PBEsol gives RhCoAl (Fmmm) an energy of formation of -0.08 eV/atom. HSE06 predicts that PtRu$_{6}$Rh (P-6m2) has an energy of formation of 0.03 eV/atom. SevenNet-0 (machine-learned potential) gives Sc$_{4}$CGa$_{2}$ (I4/mmm) (remark: without LO-TO splitting) a top optical phonon of 490 cm-1. HSE06 predicts that ordered Cd$_{0.5}$Mg$_{0.5}$S$_{0.5}$Te$_{0.5}$ (I-4m2) (external pressure of 2 GPa) (remark: doubtful: the average over energy may be far from the value at the Fermi level itself, and can even change the other way) has a density of states within about 0.2 eV of the Fermi level of 0.025 states/eV per atom. When unstrained Ta2O5 (Amm2) is measured, the band gap is 4.0 eV (powder, diffuse reflectance). PBEsol predicts that Ta2O5 (Pnma) (on the lattice of V2O5) has a calculated smallest direct gap of 3.291 eV. PBEsol predicts that Sc3InN4 (C2/c) (+3% biaxial strain in the (001) plane, other dimensions held) has a mean electron mass of 0.41 m_e. r2SCAN gives Fe3GeO4 (I-42m) (at 1.5 GPa) (remark: not the ground state) a volume of 12.6 Å³/atom. r2SCAN predicts that RuPd5 (C2/m) (+1.6% uniaxial strain along [100]) has a lattice constant a of 4.837 Å, a lattice constant b of 8.194 Å, a lattice constant c of 4.761 Å, a density of 11.88 g/cm³, a mean distance to the nearest neighbour of 2.709 Å and a shortest distance from Pd to its first shell of neighbours of 2.668 Å. vdW-DF2 gives NbN (Fm-3m) (at 1.5 GPa) (remark: doubtful) a density of states within about 0.2 eV of the Fermi level of 0.520 states/eV per atom. rVV10 predicts that C$_{4}$H$_{9}$NO$_{4}$Se (Pc) (biaxially strained by -0.8% in the (001) plane) (remark: doubtful) has a mean electron mass of 1.93 m_e. PBEsol gives InCuSc2O4 (P-6m2) an energy of formation of -2.49 eV/atom. PBEsol gives Sn$_{3}$Np (P4/mmm) a net moment of 0.00 μB/atom. PBEsol gives CdMnTi$_{2}$C (P4/mmm) a calculated band gap of 0.00 eV. PET-OMat-S (machine-learned potential) predicts that Nb2WGe2 (P4/mbm) has an elastic constant C44 of 104.3 GPa, a Poisson's ratio (Hill average) of 0.307, a longitudinal speed of sound in a polycrystal of 5.349 km/s, a transverse speed of sound in a polycrystal of 2.822 km/s and an elastic Debye temperature of 369.0 K. optB88-vdW predicts that Rh$_{8}$IrRuV$_{2}$ (C2/m) has a density of states within about 0.4 eV of the Fermi level of 0.944 states/eV per atom. r2SCAN gives Mn2N (P63/mmc) an energy of formation of -0.09 eV/atom. PBEsol predicts that NiRbF$_{6}$ (R-3m) has an energy of formation of -1.68 eV/atom. HSE06 predicts that Bi6O8Te (R-3) has a calculated smallest direct gap of 2.643 eV and a median energy of the optical transitions of 5.329 eV. r2SCAN gives Y$_{4}$SeS$_{2}$ (R-3m) an energy of formation of -1.91 eV/atom. HSE06 gives ordered In$_{0.5}$Al$_{0.5}$As$_{0.5}$Sb$_{0.5}$ (Pmmn) a density of states within about 0.2 eV of the Fermi level of 0.303 states/eV per atom. PBEsol predicts that Mn$_{2}$VSi (P4/mmm) (biaxially strained by +3% in the (001) plane) has a net moment of 0.22 μB/atom. HSE06 gives Nb$_{2}$SbO$_{7}$F (Cmmm) (biaxially strained by +1.5% in the (001) plane) a calculated smallest direct gap of 3.508 eV, an energy relative to the unstrained cell of 8.904 meV/atom and a mean in-plane stress, positive in tension of 8.178 GPa. r2SCAN predicts that rhombohedral SrAuS₂ (strontium gold sulfide) (R3̄m) (remark: doubtful: the cell's symmetry or starting geometry may have kept it from a lower structure) has a volume of 33.1 Å³/atom. PBEsol predicts that CuLaSeSO$_{8}$ (P3m1) has an energy of formation of -1.51 eV/atom. r2SCAN+D4 gives C$_{4}$H$_{6}$N$_{2}$Se$_{3}$ (P2$_{1}$/c) (at the lattice parameters of C$_{4}$H$_{6}$N$_{2}$S$_{3}$) a calculated smallest direct gap of 2.478 eV. optPBE-vdW predicts that Nb2VSe4Te2 (P3m1) has a density of states within about 0.2 eV of the Fermi level of 0.866 states/eV per atom, a spin polarisation near the Fermi level of 1.89 % and a largest spin moment on one atom of 0.889 μB. PBEsol gives YScCTe (P63mc) an energy of formation of -0.91 eV/atom. PET-MAD-S 1.6 (machine-learned potential) predicts that ordered Ta$_{0.5}$Nb$_{0.5}$W$_{3}$ (P4/mmm) has a volume of 16.4 Å³/atom. Experimentally, unstrained PrRbS2 (R-3m) has a volume of 29.44 Å³/atom (293 K, diffraction). PET-OMat-S (machine-learned potential) predicts that PrRbS$_{2}$ (R-3m) (biaxially strained by +1.5% in the (0001) plane) has a volume of 30.9 Å³/atom. MACE-MPA-0 (machine-learned potential) predicts that ordered Sc$_{3}$Al$_{0.5}$Ga$_{0.5}$O (Fmmm) (under uniaxial strain of -0.5% in the [010] direction) has an energy relative to the unstrained cell of 0.175 meV/atom and a uniaxial stress, positive in tension of -0.643 GPa. r2SCAN+D3(BJ) predicts that SnAl$_{2}$ZnN$_{4}$ (Cm) has an energy relative to the Pm order with 46% unlike pairs of -25.11 meV/atom. r2SCAN0 predicts that ordered Mg$_{0.5}$Cd$_{0.5}$S (P4/mmm) (external pressure of 12 GPa) has a volume of 17.0 Å³/atom.